Calculated properties

Ta in Fm-3m by EAM (force field) → cell volume per atom 19 Å³/atom; vs experimental value: Ta (P-421m): volume = 18.34 Å³/atom (diffraction)
orthorhombic NbIr in Pmma, no. 51 by GGA-PBEsol → ΔH<sub>f</sub> -0.5 eV/atom